Calculated properties

At the PBE level, AgGaTe2 (I-42d) (remark: without LO-TO splitting) shows a top optical phonon of 190 cm⁻¹.

Experimentally, B2Mg (P6/mmm) has a = 3.086, c = 3.521 Å (polycrystal, 298 K, sintered 1100 C 1 h, XRD Rietveld refinement). At the LDA level, AlB2-type B2Mg shows a lattice constant a of 3.035 Å and a lattice constant c of 3.455 Å.

As measured, InNd4S9Sb (P43212) has a = 10.072, c = 27.829 Å (293 K, diffraction). At the PBEsol level, InNd4S9Sb (P43212) shows a lattice constant a of 10.031 Å and a lattice constant c of 27.704 Å.

In experiments on CaF2 (Fm-3m), a = 5.45 Å. According to PBE0, fluorite CaF2 has a lattice constant a of 5.464 Å.

At the LAK level, KInS2 (C2/c) (on the r2SCAN+rVV10 structure) shows a calculated least direct gap of 3.00 eV.

According to r2SCAN+rVV10, CsO12Se2Ta3 (P-3m1) has an energy of formation of -2.4 eV per atom.

Experimentally, Ba2CoO6W (Fm-3m) has a saturation moment per atom of 0.21 μB (in a saturating field, 1.6 K, pulsed-field magnetization). According to r2SCAN+D4, Ba2CoO6W (Fm-3m) (remark: in its own antiferromagnetic order) has a net moment of 0.0 μB per atom.

According to HSE06, corrected for spin-orbit coupling, K3Cu3Th2S7 (Cmcm) has an energy of formation of -1.5 eV per atom.

Experiment gives B3CsO5 (P212121) an optical gap of 7.42 eV (absorption edge). At the r2SCAN0 level, B3CsO5 (P212121) shows a calculated least direct gap of 8.36 eV.

According to HSE06, beta-Na2S2 (P63/mmc) has a calculated least direct gap of 2.36 eV.

As measured, Au3Ho (Pmmn) has a = 4.966, b = 6.06, c = 5.086 Å (diffraction, on the paper's own axes). At the r²SCAN level, Au3Ho (Pmmn) shows a lattice constant a of 5.001 Å, a lattice constant b of 6.136 Å and a lattice constant c of 5.089 Å.

As measured, Cl2Yb (Pbca) has a volume of 25.61 Å³/atom (diffraction). At the BEEF-vdW level, Cl2Yb (Pbca) shows a volume of 27 Å³ per atom.

In the lab, O4SSr (Pnma) shows a formation enthalpy of -1444.7 kJ/mol (298 K). According to RPBE, barite-type O4SSr has an energy of formation of -2.0 eV per atom.

At the LAK level, Ba2InSbSe5 (Cmc21) shows an energy of formation of -1.4 eV per atom.

Experiment gives MgNb2O6 (Pbcn) an optical gap of 4.2 eV (single crystal, 15 K, optical absorption edge). According to HSE06, columbite MgNb2O6 has a calculated least direct gap of 5.30 eV.

In experiments on Rb4Ge(P2S6)2 (C2/c), the volume is 27.35 Å³/atom (293 K, diffraction). At the PBE0 level, Rb4Ge(P2S6)2 (C2/c) shows a volume of 30 Å³ per atom.

At the revPBE level, olivine-type LiNiO4P shows an energy of formation of -1.7 eV per atom.

Experiment gives MnF2 (P42/mnm) a band gap of 9.0 eV (rutile). According to G0W0 from r2SCAN+U, rutile MnF2 (P42/mnm) (on the r2SCAN+U structure) has a calculated least direct gap of 6.55 eV.

At the r2SCAN+rVV10, corrected for spin-orbit coupling level, vacancy-ordered double perovskite Br6Cs2Sn shows an energy of formation of -1.5 eV per atom.

According to vdW-DF2, Th3P4-type Hf3N4 has an elastic constant C33 of 224 GPa, an elastic constant C44 of 33.2 GPa and an elastic constant C66 of 33.2 GPa.

At the OFR2 level, Hf2SnC MAX phase (P63/mmc) shows a volume of 17 Å³ per atom.

According to QSGW, AgPd(IO3)3 (P-1) (on the r2SCAN structure) has a calculated band gap of 4.7 eV.

When NZr (Fm-3m) is measured, the volume is 11.99 Å³/atom (diffraction). According to PBE0, rock salt NZr (Fm-3m) has a volume of 12 Å³ per atom.

In experiments on GaNi (Pm-3m), the formation enthalpy is -89.7 kJ/mol (give or take 0.02, by high-temperature direct synthesis calorimetry). At the r2SCAN-L level, CsCl-type GaNi shows an energy of formation of -0.3 eV per atom.

As measured, ClNa (Fm-3m) has a bulk modulus of 25.1 GPa. According to r²SCAN, halite (ClNa) has a bulk modulus of 29 GPa.

According to rVV10, FeMo2O8Rb (P-3m1) has an energy of formation of -2.0 eV per atom.

In the lab, O3SrTi (Pm-3m) shows a highest zone-centre phonon of 544 cm⁻¹ (cubic perovskite, single crystal, 300 K, infrared ellipsometry). According to optB88-vdW, cubic O3SrTi (remark: without LO-TO splitting) has a top optical phonon of 527 cm⁻¹.

According to r2SCAN0, Ag5CsTe3 (P42/mnm) (on the r2SCAN+rVV10 structure) has a calculated least direct gap of 1.33 eV.

In experiments on Ga4SnS7 (Pc), a = 7.269, b = 6.361, c = 12.408 Å (293 K, X-ray diffraction, on the paper's own axes). At the HSE06 level, Ga4SnS7 (Pc) shows a lattice constant a of 7.335 Å, a lattice constant b of 6.455 Å, a lattice constant c of 12.573 Å and a cell angle β of 106.11 degrees.

Experiment gives Ni2TaAl (Fm-3m) a = 5.96 Å. According to PBEsol, Ni2TaAl (Fm-3m) has a lattice constant a of 5.919 Å.

Experimentally, OSn (P4/nmm) has a = 3.804, c = 4.826 Å (tetragonal PbO (B10) type). At the BEEF-vdW level, tetragonal OSn shows a lattice constant a of 3.892 Å and a lattice constant c of 5.260 Å.

At the BEEF-vdW level, Nb3Au (Pm-3n) shows a spin moment of Nb of 0.00 μB.